First-principles data

ThTlInF6 [P-6], -1.5% biaxial strain in the (0001) plane; PET-OMat-S (machine-learned potential); volume 17.6 Å³/atom
Zr2Ni4ZnAl [P-3m1]; r2SCAN+rVV10; volume 14.2 Å³/atom
Si2SnGe [Cc], +2% uniaxial strain along [001]; HSEsol; volume 23.7 Å³/atom
Cs$_3$BS$_2$O [Pm]; PBEsol; volume 44.7 Å³/atom
CdSnSe [P3m1]; r2SCAN; volume 25.8 Å³/atom
BaSr$_2$In$_3$Sn$_3$H$_3$ [R3]; r2SCAN; volume 25.5 Å³/atom
Hf$_4$InC$_2$Se [P$\bar{6}$m2]; PBEsol; volume 16.3 Å³/atom
α-AgGaO2 [R-3m]; LDA; volume 11.7 Å³/atom; vs measured: AgGaO2 (Pna21): volume = 13.59 Å³/atom (293 K, diffraction)